Simulation summary

Measurements on Fe (Im-3m) find a saturation moment per atom of 2.22 μB (magnetization). Within WC, hcp Fe (P63/mmc) (spins 120° spiral) is found to have a net moment of 0.0 μB/atom.
triclinic Co6Fe4Pd5Pt (P-1, triclinic) was studied in hybrid DFT (HSE06), where its net moment equals 1.6 μB/atom.
tetragonal IrMn (P4/mmm, tetragonal) (+1.2% [110]/[001] shear strain) was studied in BLYP+SOC, where its net moment equals 0.0 μB/atom.
Within DFT (PBEsol), orthorhombic Ba3CuFe2O8 (Pmmm, orthorhombic) is found to have a net moment of 0.5 μB/atom.
Within DFT (LDA), tetragonal B2Fe2Mn (P4/mbm, tetragonal) is found to have a net moment of 0.7 μB/atom.
monoclinic Al3BaCu6Eu2 (C2/m, monoclinic) (+3.6% biaxial strain in (010), no Poisson relaxation) was studied in DFT (r2SCAN), where its net moment equals 1.2 μB/atom.
Within DFT (r2SCAN), cubic Co4FeHf (F-43m, cubic) is found to have a net moment of 1.5 μB/atom.
Within hybrid DFT (HSE06), tetragonal Ba3Co2O6 (I4/mmm, tetragonal) is found to have a net moment of 0.7 μB/atom.
Within PBEsol+SOC, hexagonal Cu2FeGaO4 (P-6m2, hexagonal) is found to have a net moment of 0.5 μB/atom.
Pb2FeSbO6 (Fm-3m) was studied in DFT (r2SCAN) (remark: not the ground state), where its net moment equals 0.5 μB/atom.
Within MS2, tetragonal Ga2MnNi (P4/mmm, tetragonal) (constrained to the MnPdGa2 lattice) is found to have a net moment of 0.6 μB/atom.
Within LAK, rhombohedral AgI6MnSnTl (R3, rhombohedral) is found to have a net moment of 0.5 μB/atom.
orthorhombic Co4Ga3Mn (Pmmm, orthorhombic) ((100) biaxial strain, ε = +2.4%) was studied in N12, where its net moment equals 0.6 μB/atom.
Within DFT (r2SCAN), rhombohedral cobalt metastannate (CoSnO3) (R-3, rhombohedral) is found to have a net moment of 0.6 μB/atom.
hexagonal vanadium monoselenide (VSe) (P6_3/mmc, hexagonal) (+1.6% uniaxial strain parallel to [1-100]) was studied in hybrid DFT (HSE06) (remark: not the ground state), where its net moment equals 1.5 μB/atom.
tetragonal Co2NiTi (P4/mmm, tetragonal) (under an applied pressure of 2.5 GPa) was studied in AM05, where its net moment equals 0.4 μB/atom.
CoIrNi2Si4 (Pmm2) was studied in DFT (r2SCAN), where its net moment equals 0.1 μB/atom.
monoclinic F5OV2 (C2, monoclinic) (-3.6% biaxial strain in (001), no Poisson relaxation) was studied in DFT (PBEsol), where its net moment equals 0.4 μB/atom.
In the lab, GaMn3 (cubic D0_3, Fm-3m) shows a saturation moment per atom of 0.133 μB (film, 300 K, on V-buffered MgO, possible atomic disorder). Within DFT (r2SCAN), cubic GaMn3 (Fm-3m, cubic) (remark: not the ground state) is found to have a net moment of 2.7 μB/atom.
Within hybrid DFT (HSE06), FeMnCo2Pd8 (P-31m) is found to have a net moment of 1.1 μB/atom.
Within MS2, CdCl2-type cobalt chloride is found to have a net moment of 1.0 μB/atom.
Within DFT (LDA), hexagonal InPtTi (P-62m, hexagonal) is found to have a net moment of 0.0 μB/atom.
SrCuO2 (Cmcm) was studied in PBEsol+SOC, where its net moment equals 0.1 μB/atom.
Within PBEsol+D3(BJ), Pu2Au2In (P4/mbm) (remark: not the ground state) is found to have a net moment of 2.2 μB/atom.
orthorhombic O4TiV (P2_12_12_1, orthorhombic) was studied in hybrid DFT (HSE06), where its net moment equals 0.2 μB/atom.
cubic Fe4PdPt (F-43m, cubic) (uniaxially strained by +2% along [001], zero transverse strain) was studied in DFT (PBEsol), where its net moment equals 1.7 μB/atom.
Within WC, Co3Ni (P-6m2) (+1% biaxial strain in the (0001) plane, other dimensions held) is found to have a net moment of 1.4 μB/atom.
cubic Co3CrTe4 (P-43m, cubic) was studied in DFT (PBEsol), where its net moment equals 0.1 μB/atom.
tetragonal Cu5FeV2 (P-4m2, tetragonal) was studied in DFT (PBEsol), where its net moment equals 0.1 μB/atom.
C10H8Cl2CuI2N2 (P-1) was studied in PBEsol+SOC, where its net moment equals 0.0 μB/atom.
KMn4As3 (P4/mmm) was studied in hybrid DFT (HSE06), where its net moment equals 2.4 μB/atom.
Within DFT (LDA), Rh2Co (Cm) (spins parallel) is found to have a net moment of 0.7 μB/atom.